When Cs₆O₂ICl (P-6m2) is calculated with PBE, the one-third of the trace of the high-frequency dielectric tensor is 3.260 and the mean long-wavelength refractive index is 1.806.
When cubic SrHfO₃ is calculated with PBEsol, the one-third of the trace of the high-frequency dielectric tensor is 4.430, the mean long-wavelength refractive index is 2.105 and the refractive index difference n_e − n_o is 0.000.
When ordered Cs₀.₅K₀.₅Cl (P4/mmm) is calculated with LDA, the one-third of the trace of the high-frequency dielectric tensor is 2.996, the mean long-wavelength refractive index is 1.731 and the refractive index difference n_e − n_o is 0.006.
We ran r2SCAN+D3(BJ)-ATM on Mg₂GeSiN₄ (P2₁) and found that its one-third of the trace of the high-frequency dielectric tensor is 4.352 and its mean long-wavelength refractive index is 2.086.
We ran PBEsol on Y₃LuO₆ (Cm) and found that its one-third of the trace of the high-frequency dielectric tensor is 4.533 and its mean long-wavelength refractive index is 2.129.
When ordered Al₀.₇₅Ga₀.₂₅N (Pm-3m) is calculated with LDA, the one-third of the trace of the high-frequency dielectric tensor is 5.766, the mean long-wavelength refractive index is 2.401 and the refractive index difference n_e − n_o is 0.000.
We ran PBE on Rb₄F₂BrCl (P4/m) and found that its one-third of the trace of the high-frequency dielectric tensor is 2.353.
Experimentally, YF3 (Pnma) has an electronic permittivity of 2.289 (along a, 295 K, polarized infrared reflectance) and a refractive index of 1.46 (at 2500 nm). We ran PBEsol on YF₃ (Pm-3m) and found that its one-third of the trace of the high-frequency dielectric tensor is 1.984, its mean long-wavelength refractive index is 1.409 and its refractive index difference n_e − n_o is 0.000.
Experiment gives BeSe (F-43m) an electronic permittivity of 6.1. When B3 BeSe is calculated with PBEsol, the one-third of the trace of the high-frequency dielectric tensor is 6.120, the mean long-wavelength refractive index is 2.474 and the refractive index difference n_e − n_o is 0.000.
When HfTiCl8 (P2) is calculated with PBE+D3(BJ), the one-third of the trace of the high-frequency dielectric tensor is 3.540.
When Ti₂Pt₂SiGe (P-4m2) is calculated with PBEsol (remark: doubtful), the one-third of the trace of the high-frequency dielectric tensor is 18.55 and the mean long-wavelength refractive index is 4.306.
When Ca₃MgSe₄ (Pm-3m) is calculated with PBEsol (remark: doubtful), the one-third of the trace of the high-frequency dielectric tensor is 6.348 and the mean long-wavelength refractive index is 2.520.
When LiGeSiN₃ (Cm) is calculated with PBE, the one-third of the trace of the high-frequency dielectric tensor is 4.719 and the mean long-wavelength refractive index is 2.172.
When CdPb2Cl6 (P-31m) is calculated with PBEsol (remark: doubtful), the one-third of the trace of the high-frequency dielectric tensor is 4.428 and the mean long-wavelength refractive index is 2.104.
When NaYS2 (R-3m) is calculated with r²SCAN, the one-third of the trace of the high-frequency dielectric tensor is 4.739, the mean long-wavelength refractive index is 2.177 and the refractive index difference n_e − n_o is -0.256.
We ran PBE on ordered Na₀.₇₅Li₀.₂₅Cl (P-43m) and found that its one-third of the trace of the high-frequency dielectric tensor is 2.162, its mean long-wavelength refractive index is 1.470 and its refractive index difference n_e − n_o is 0.000.
We ran PBE on VCoSi (F-43m) (remark: doubtful) and found that its one-third of the trace of the high-frequency dielectric tensor is 28.40 and its mean long-wavelength refractive index is 5.330.
We ran PBEsol on Sc2InAl2N5 (Imm2) and found that its one-third of the trace of the high-frequency dielectric tensor is 8.116 and its mean long-wavelength refractive index is 2.849.
We ran r2SCAN+D3(BJ)-ATM on sulvanite Cu3NbSe4 (P-43m) and found that its one-third of the trace of the high-frequency dielectric tensor is 7.149, its mean long-wavelength refractive index is 2.674 and its refractive index difference n_e − n_o is 0.000.
We ran PBE on CdInAlO4 (R3m) (remark: doubtful) and found that its one-third of the trace of the high-frequency dielectric tensor is 4.649 and its mean long-wavelength refractive index is 2.156.
When CuAu-ordered Ga2AsP (P-4m2) is calculated with PBE (remark: doubtful), the one-third of the trace of the high-frequency dielectric tensor is 13.22 and the mean long-wavelength refractive index is 3.635.
We ran PBEsol on Sr2CaMgF8 (I4/mmm) and found that its one-third of the trace of the high-frequency dielectric tensor is 2.300.
We ran PBEsol on ordered Sn₀.₅Ge₀.₅O₂ (Cmmm) (remark: doubtful) and found that its one-third of the trace of the high-frequency dielectric tensor is 4.641 and its mean long-wavelength refractive index is 2.154.
When Mg₂SiGeO₆ (R3) is calculated with PBE, the one-third of the trace of the high-frequency dielectric tensor is 3.409, the mean long-wavelength refractive index is 1.846 and the refractive index difference n_e − n_o is -0.082.